Computed values

Compound	Symmetry	Case	Theory	Result	observed
trigonal Cu2 Ga1 O4 Sc1	No. 164	(0001) in-plane biaxial strain of +3%	r²SCAN	electron band mass 0.49 m₀	-
SnCdSeTe	R3m	on the lattice of SnGeSeTe	rev-vdW-DF2	average nearest-neighbor distance 2.962 angstrom; mean Cd-site bond distance (CN = 6) 2.967 angstrom	-
tetragonal ordered CuGe0.5Sn0.5O2	No. 99	-	LDA+U	DOS near EF (about ±0.2 eV) 0.313 states/eV per atom	-
monoclinic Ca3 O9 Sn1 Ti2	No. 8	-	MACE-MPA-0 (machine-learned potential)	formation enthalpy -2.93 eV/atom	-
anatase TiO2	-	-	AM05	computed smallest direct gap 2.422 eV	smallest direct gap = 3.5 eV (anatase)
tetragonal Ba1 Nb1 O6 Sr1 Zr1	No. 99	(100) in-plane biaxial strain of +2.4%	PET-OMAD-S (machine-learned potential)	strain energy per atom 16.98 meV atom⁻¹; average in-plane stress (tensile positive) 7.746 GPa	-
orthorhombic ordered AlP0.25As0.5Sb0.25	No. 25	-	PBEsol	electron band mass 0.27 m₀	-
wurtzite H4NF	-	(0001) in-plane biaxial strain of +0.5%	PET-OMat-S (machine-learned potential)	mean atomic volume 10.3 A^3/atom	unstrained H4NF (P63mc): volume = 10.17 Å³/atom (diffraction)
La2Zr2O7	Fd-3m	+4.5% uniaxial strain along [001]	RPBE	electron band mass 1.04 m₀	-
TiZr2N3	P-3m1	-	PET-MAD-S 1.6 (machine-learned potential)	mean atomic volume 11.3 A^3/atom	-
AlBN2	Pmmn	at 2 GPa	LDA	computed smallest direct gap 3.760 eV	-
brownmillerite Sr2In2O5	No. 46	+1.6% strain along the [100] axis, no transverse cell relaxation	HSE06@PBE	computed Eg 2.22 eV	-